Computed values

* CuCo5 [Cmmm], +0.75% biaxial strain in the (100) plane: DFT-PBEsol volume 11 Å³ per atom
* CB4Cl6O [R3m], at 1.5 GPa: HSE06+D3 volume 20 Å³ per atom [experimental value: CB4Cl6O (R3m) at ambient pressure: volume 22.69 Å³/atom (292 K, diffraction)]
* AuSnSb [P-43m]: DFT-r2SCAN volume 26 Å³ per atom
* TaVSi [P4/nmm]: MS-B86bl volume 15 Å³ per atom
* Ti8Sn [I4/mmm]: DFT-PBEsol volume 17 Å³ per atom
* Os2Sb2TeS [P-1], -3.6% uniaxial strain along [010]: MACE-MPA-0+D3(BJ) (machine-learned potential) volume 20 Å³ per atom
* ordered Sn0.1Ge0.3Si0.6 [Imm2]: MACE-MPA-0 (machine-learned potential) volume 22 Å³ per atom
* RaP2O6 [P-31m]: DFT-r2SCAN volume 12 Å³ per atom
* Mn2FePtNi8 [Cm], +0.8% biaxial strain in the (100) plane: DFT-PBEsol volume 11 Å³ per atom
* lanthanum hexaboride (LaB6) [Pm-3m]: rVV10 volume 10 Å³ per atom [experimental value: volume 10.26 Å³/atom (diffraction)]
* L10 AuCu [P4/mmm], +1.6% uniaxial strain along [110]: rev-vdW-DF2 volume 15 Å³ per atom [experimental value: unstrained AuCu (P4/mmm): volume 14.39 Å³/atom (diffraction)]
* LaMn2GeSi [I4mm]: MS-PBEl volume 18 Å³ per atom